Calculated properties

formula; symmetry; case; functional; remark; result; expt.
trigonal AlGaN2; P3m1; Pb_Ga, 1 out of 9; DFT (LDA); -; "theoretical widest DOS gap near the Fermi level E_F 1.594 eV; theoretical gap between the highest occupied and lowest unoccupied levels 0.000 eV"; -
Ruddlesden-Popper Ba2ZrO4; -; Sb_Zr, 1 out of 5; vdW-DF-cx; -; "theoretical widest DOS gap near the Fermi level E_F 2.450 eV; theoretical gap between the highest occupied and lowest unoccupied levels 0.283 eV"; -
orthorhombic lanthanum dititanate; Cmc21; -; PBE0+D3(BJ); -; "theoretical widest DOS gap near the Fermi level E_F 5.372 eV; theoretical gap between the highest occupied and lowest unoccupied levels 5.372 eV"; La2Ti2O7 (monoclinic perovskite, P21): band gap 3.8 eV
zincblende gallium phosphide; F-43m; -; vdW-DF-cx; -; "theoretical widest DOS gap near the Fermi level E_F 1.618 eV; theoretical gap between the highest occupied and lowest unoccupied levels 1.618 eV"; band gap 2.3 eV (zincblende, 300 K)
tetragonal RbTlO; P4/nmm; Cl_O, 1 out of 8; DFT-PBEsol; doubtful: the moment doesn't fit the electron count, so bands are partly filled on this k-mesh; "theoretical widest DOS gap near the Fermi level E_F 0.660 eV; theoretical gap between the highest occupied and lowest unoccupied levels 0.000 eV"; -
W3MoSe8; P-6m2; I substituting for Se (site 1 of 4), 1 in 24; DFT (LDA); -; "theoretical widest DOS gap near the Fermi level E_F 0.277 eV; theoretical gap between the highest occupied and lowest unoccupied levels 0.000 eV"; -
monoclinic KCrP2S7; C2; -; DFT-PBEsol; -; "theoretical widest DOS gap near the Fermi level E_F 1.142 eV; theoretical gap between the highest occupied and lowest unoccupied levels 1.142 eV"; -
tetragonal InAlN2; I-42d; -; HSE06@PBE; -; "theoretical widest DOS gap near the Fermi level E_F 2.509 eV; theoretical gap between the highest occupied and lowest unoccupied levels 2.509 eV"; Al0.5In0.5N (alloy, wurtzite, P63mc): optical gap 2.56 eV (film, sputtered on sapphire, degenerate n-type 10^20-10^21 cm-3, Burstein-Moss shifted)
β-H2CdO2; -; neutral Va_Cd, biaxial ε_∥ = -1.6%, (0001) plane in the ordered lattice's basis, cell size 45 atoms; PBE+D3(BJ); -; "theoretical widest DOS gap near the Fermi level E_F 1.867 eV; theoretical gap between the highest occupied and lowest unoccupied levels 0.000 eV"; H2CdO2 (P-3m1): band gap 4.45 eV (nanostructure, 40 nm, optical absorption)
tetragonal Li4PbSe2I2; P4/mmm; -; MS2; -; "theoretical widest DOS gap near the Fermi level E_F 0.967 eV; theoretical gap between the highest occupied and lowest unoccupied levels 0.967 eV"; -
tetragonal HZO; I41/a; neutral Va_Zr, 24-atom supercell; DFT-PBEsol; doubtful: the cell isn't fully relaxed; "theoretical widest DOS gap near the Fermi level E_F 3.540 eV; theoretical gap between the highest occupied and lowest unoccupied levels 0.000 eV"; -
CoAl2O4; Fd-3m; neutral Al vacancy, 28-atom cell; r2SCAN+rVV10; -; "theoretical widest DOS gap near the Fermi level E_F 0.523 eV; theoretical gap between the highest occupied and lowest unoccupied levels 0.000 eV"; CoAl2O4 (Fd-3m): band gap 3.9 eV (powder, nanostructure, diffuse reflectance)
monoclinic LiCuAl10O16; P2/m; neutral F_i, 28-atom supercell; DFT-PBEsol; -; "theoretical widest DOS gap near the Fermi level E_F 2.679 eV; theoretical gap between the highest occupied and lowest unoccupied levels 0.104 eV"; -
rock-salt ZnO; Fm-3m; -; DFT-PBEsol; -; "theoretical widest DOS gap near the Fermi level E_F 0.665 eV; theoretical gap between the highest occupied and lowest unoccupied levels 0.665 eV"; ZnO (P63mc): band gap 3.3 eV (298 K)
monoclinic W2MoS5Te; Cm; neutral S_i, 27-atom supercell; PBE0@PBE; -; "theoretical widest DOS gap near the Fermi level E_F 2.164 eV; theoretical gap between the highest occupied and lowest unoccupied levels 2.164 eV"; -
cubic perovskite potassium magnesium fluoride; -; Bi_Mg, 1 out of 7; DFT-PBE; -; "theoretical widest DOS gap near the Fermi level E_F 4.770 eV; theoretical gap between the highest occupied and lowest unoccupied levels 0.000 eV"; -
rhombohedral Li2TaNbO6; R3; neutral Va_Nb, 40-atom supercell; DFT-PBE; -; "theoretical widest DOS gap near the Fermi level E_F 2.039 eV; theoretical gap between the highest occupied and lowest unoccupied levels 0.000 eV"; -
orthorhombic LiCr3O8; Pnnm; Mg_Li, 1 out of 4; DFT-PBEsol; "not the ground state; doubtful: the cells may be in different spin or electronic states, so their differences needn't come from the stated change"; theoretical widest DOS gap near the Fermi level E_F 0.272 eV; -
Hg2Zn3S5; Cm; neutral Hg-on-Zn antisite (site 3 of 3), 30-atom cell; DFT-HSE06; -; "theoretical widest DOS gap near the Fermi level E_F 1.326 eV; theoretical gap between the highest occupied and lowest unoccupied levels 1.326 eV"; -
cubic perovskite cesium calcium fluoride; -; -; DFT (LDA); -; "theoretical widest DOS gap near the Fermi level E_F 6.938 eV; theoretical gap between the highest occupied and lowest unoccupied levels 6.938 eV"; -
hexagonal lithium zinc antimonide; P63mc; -; DFT-PBEsol; -; "theoretical widest DOS gap near the Fermi level E_F 0.343 eV; theoretical gap between the highest occupied and lowest unoccupied levels 0.343 eV"; -
orthorhombic Ba3ZrTi2O9; Cmm2; -; DFT-PBEsol; -; "theoretical widest DOS gap near the Fermi level E_F 2.109 eV; theoretical gap between the highest occupied and lowest unoccupied levels 2.109 eV"; -
Ga4Al4P5As3; Cm; C substituting for P (site 2 of 5), 1 in 10; DFT-r2SCAN; -; "theoretical widest DOS gap near the Fermi level E_F 1.452 eV; theoretical gap between the highest occupied and lowest unoccupied levels 0.000 eV"; -
rhombohedral Sc2InGaO6; R3; neutral In_Ga, 40-atom supercell; DFT-PBE; -; "theoretical widest DOS gap near the Fermi level E_F 3.339 eV; theoretical gap between the highest occupied and lowest unoccupied levels 3.339 eV"; -